crystal  symmetry  case  theory  result  measured
InGa2As3  P31m, #157  Ge on the As site (next to 4 Ga), 1-in-18 replacement  DFT-HSE06  computed widest gap near the Fermi level 0.665 eV; computed gap between filled and empty levels 0.000 eV  -
BeZn3Se4  I-42m, #121  -  TASK  computed widest gap near the Fermi level 3.484 eV; computed gap between filled and empty levels 3.484 eV  -
SnGeO4  Pmmm  -  DFT-HSE06  computed widest gap near the Fermi level 2.804 eV; computed gap between filled and empty levels 2.804 eV  -
InGaN2  Amm2  neutral Ga vacancy (site 1 of 2), 32-atom cell  DFT-HSE06  computed widest gap near the Fermi level 0.880 eV; computed gap between filled and empty levels 0.880 eV; net spin moment of the cell 3 μB; largest spin moment on one atom 0.711 μB  In0.5Ga0.5N (alloy, wurtzite, P63mc): band gap = 1.75 eV (film, 295 K, optical absorption)
MgCdZnSe3  Cm, #8  -  DFT-HSE06  computed widest gap near the Fermi level 2.342 eV; computed gap between filled and empty levels 2.342 eV  -
Ca2CoCuN2  Pmmm, #47  Ir on the Co site, 1-in-4 replacement  DFT-HSE06  computed widest gap near the Fermi level 1.005 eV; computed gap between filled and empty levels 1.005 eV; net spin moment of the cell 0.000 μB; largest spin moment on one atom 1.764 μB  -
BeGaAlSe4  I-4, #82  neutral Al monovacancy, cell size N_atoms = 56  DFT-HSE06  computed widest gap near the Fermi level 1.677 eV; computed gap between filled and empty levels 0.588 eV; net spin moment of the cell 3 μB; largest spin moment on one atom 0.362 μB  -
BiGaO3  Pmc2_1, #26  Sn on the Bi site, 1-in-6 replacement  DFT (LDA)  computed widest gap near the Fermi level 0.931 eV; computed gap between filled and empty levels 0.160 eV  -
Al2PSb  I-42d, #122  Ge on the Sb site, 1-in-10 replacement  TASK  computed widest gap near the Fermi level 1.889 eV; computed gap between filled and empty levels 0.000 eV  -
In5GaP3As3  Pm  Al substituting for In (site 2 of 5), 1 in 10  DFT-PBEsol  computed widest gap near the Fermi level 0.227 eV; computed gap between filled and empty levels 0.227 eV  -
CdIn2SiAs4  I-42m, #121  -  DFT-HSE06  computed widest gap near the Fermi level 0.901 eV; computed gap between filled and empty levels 0.901 eV  -
Ca4MgSe5  R-3m, #166  -  DFT-HSE06  computed widest gap near the Fermi level 3.030 eV; computed gap between filled and empty levels 3.030 eV  -
NaGaTe2  I-42d, #122  Ge on the Ga site, 1-in-8 replacement  DFT-r2SCAN  computed widest gap near the Fermi level 0.791 eV; computed gap between filled and empty levels 0.211 eV  -
BaScAuSe3  Cmcm, #63  -  DFT-HSE06  computed widest gap near the Fermi level 1.619 eV; computed gap between filled and empty levels 1.619 eV  -
GaAl3N3P  Amm2  neutral N-on-P antisite, 64-atom cell  DFT-HSE06  computed widest gap near the Fermi level 0.542 eV; computed gap between filled and empty levels 0.542 eV  -
CsNaC2  Pbcm, #57  neutral H interstitial defect, cell size N_atoms = 32  HSEsol  computed widest gap near the Fermi level 3.652 eV; computed gap between filled and empty levels 0.318 eV; net spin moment of the cell 1 μB; largest spin moment on one atom 0.065 μB  -